PBEsol gives orthorhombic LaNiSi in Fdd2, #43 a volume of 19.7 Å^3/atom. OFR2 gives tetragonal AlCa2Sr in P4/mmm, #123 a volume of 35.8 Å^3/atom. LDA predicts that trigonal Be2MgP2 in P-3m1, #164 has a volume of 13.7 Å^3/atom. In the lab, NbAs (I41md) shows a volume of 17.39 Å³/atom (diffraction). revPBE0 predicts that tetragonal niobium arsenide in I41md, #109 has a volume of 17.3 Å^3/atom. PBEsol gives rhombohedral ordered Cd0.75Mg0.25S0.5Te0.5 in R3m, #160 a volume of 28.8 Å^3/atom. PET-OMat-S+D3(BJ) (machine-learned potential) gives tetragonal ordered AgGa0.5Al0.5O2 in I-4, #82 a volume of 13.2 Å^3/atom. PBEsol predicts that tetragonal Co2Cu2NiPt in P4/mmm, #123 has a volume of 11.6 Å^3/atom. r2SCAN gives Na2In2TeSe3 in C2 a volume of 32.1 Å^3/atom. LDA gives tetragonal ordered ZnS0.5Te0.5 in P-4m2, #115 (-0.8% uniaxial strain along [001]) a volume of 22.6 Å^3/atom. rev-vdW-DF2 predicts that monoclinic Pb6S5Te in C2/m, #12 has a volume of 29.0 Å^3/atom. MACE-MPA-0 (machine-learned potential) predicts that trigonal CrSe6Ti5 in P-31m, #162 has a volume of 17.5 Å^3/atom. r2SCAN gives tetragonal ordered Hf2.5Ti0.5Fe2Ni in I4/mmm, #139 a volume of 15.0 Å^3/atom. PBEsol predicts that tetragonal ordered Ta0.5Nb0.5Ru3 in P4/mmm, #123 has a volume of 14.3 Å^3/atom. r²SCAN+D3(BJ)-ATM predicts that Ba4Pt2ZnCuSb4 in Imm2 (-2% uniaxial strain along [001]) has a volume of 29.4 Å^3/atom. When HfN (Fm-3m) is measured, the volume is 11.53 Å³/atom (diffraction). LDA gives δ-hafnium nitride a volume of 11.1 Å^3/atom. In experiments on CsPbBr3 (Pnma), the volume is 39.83 Å³/atom (diffraction). LDA gives orthorhombic cesium lead bromide a volume of 34.2 Å^3/atom. PET-OMat-S (machine-learned potential) predicts that tetragonal AgCdCuS4Sn in I-4, #82 has a volume of 23.4 Å^3/atom. optPBE-vdW gives tetragonal ordered Ba0.25Sr0.75NiSi in I4mm, #107 (+2.25% biaxial strain in the (100) plane) a volume of 25.1 Å^3/atom. PBEsol gives hexagonal N2SSnY4 in P-6m2, #187 a volume of 18.8 Å^3/atom. r2SCAN gives rhombohedral ordered In0.5Ga0.5N in R3m, #160 (at 8 GPa) a volume of 12.9 Å^3/atom. In experiments on LiCu2Si (Fm-3m), the volume is 12.04 Å³/atom (diffraction). HSE12s+SOC gives LiCu2Si in Fm-3m a volume of 12.0 Å^3/atom. PBEsol+D3 gives monoclinic AlLaSSe in Pm, #6 a volume of 22.0 Å^3/atom. LDA gives CsKPF6 in P3m1 (remark: doubtful: it relaxed to a cell whose proportions differ from the given one's by over 8%) a volume of 14.8 Å^3/atom. HSE06 predicts that tetragonal Cu2GaMg in P4/mmm, #123 has a volume of 14.4 Å^3/atom.